formula & space group & case & observed & theory & remark & result \\
\hline
MgK$_2$I$_4$ & Cmmm, No. 65 & - & - & DFT-r2SCAN & - & hole mass (harmonic mean over directions) 0.989 m_e; shear modulus (Hill average) 6.45 GPa; Young's modulus (Hill average) 16.14 GPa; Poisson's ratio (Hill average) 0.250; longitudinal speed of sound in a polycrystal 2.491 km/s \\
Pt$_3$Rb$_2$S$_4$ & Fmmm, No. 69 & - & - & DFT-PBEsol & - & hole mass (harmonic mean over directions) 0.999 m_e \\
C$_6$H$_8$S$_4$ & P1, No. 1 & at 4 gigapascals & - & r²SCAN+D3(BJ) & doubtful & hole mass (harmonic mean over directions) 2.341 m_e \\
Sn$_2$HfS$_6$ & C2/m, No. 12 & - & - & GLLB-SC & - & hole mass (harmonic mean over directions) 0.822 m_e \\
C$_8$H$_{18}$As$_2$O$_4$ & C2/m, No. 12 & at 4 gigapascals & - & rVV10 & doubtful & hole mass (harmonic mean over directions) 3.037 m_e \\
CdLiLaAs$_2$ & P3m1, No. 156 & - & - & DFT-PBEsol & - & hole mass (harmonic mean over directions) 0.230 m_e \\
C$_3$H$_6$N$_8$ & P$\bar{1}$, No. 2 & at 1 gigapascals & - & HSEsol & doubtful & hole mass (harmonic mean over directions) 2.848 m_e \\
ZnCd$_2$Mg$_3$Te$_6$ & P$\bar{4}$m2, No. 115 & - & - & DFT (LDA) & - & hole mass (harmonic mean over directions) 0.277 m_e \\
PdTe$_2$Br$_6$ & P$\bar{1}$, No. 2 & - & - & DFT (LDA) & - & hole mass (harmonic mean over directions) 1.505 m_e \\
BeTe & F$\bar{4}$3m, No. 216 & -2.4% axial strain in the [110] direction & - & GAM & - & hole mass (harmonic mean over directions) 0.284 m_e; energy relative to the unstrained cell 4.423 meV/atom; uniaxial stress, positive in tension -2.485 GPa \\
AgScSe$_2$ & P$\bar{3}$m1, No. 164 & - & - & DFT-PBEsol & - & hole mass (harmonic mean over directions) 0.233 m_e \\
NaH2I & P21/m & - & - & DFT (LDA) & doubtful & hole mass (harmonic mean over directions) 1.101 m_e \\
α-SnSe & Pnma, No. 62 & shear strain of +3.38% between the [010] and [001] directions & unstrained SnSe (orthorhombic Pnma (layered, black-phosphorus-like)): hole mass = 0.2 m_e (Shubnikov-de Haas oscillations) & OFR2 & - & hole mass (harmonic mean over directions) 0.317 m_e \\
ordered Cs$_{1.5}$Rb$_{0.5}$S & P$\bar{4}$m2, No. 115 & - & - & DFT-r2SCAN & - & hole mass (harmonic mean over directions) 2.231 m_e \\
ordered Sn$_{0.5}$Ge$_{0.5}$O$_2$ & Cmmm, No. 65 & under biaxial strain of +2.4% in the (100) plane & - & mBEEF & - & hole mass (harmonic mean over directions) 1.526 m_e; energy relative to the unstrained cell 15.02 meV/atom; mean in-plane stress, positive in tension 10.99 GPa \\
PdO$_2$F$_2$ & P$\bar{1}$, No. 2 & under biaxial strain of +0.8% in the (100) plane & - & rev-vdW-DF2 & doubtful & hole mass (harmonic mean over directions) 3.393 m_e \\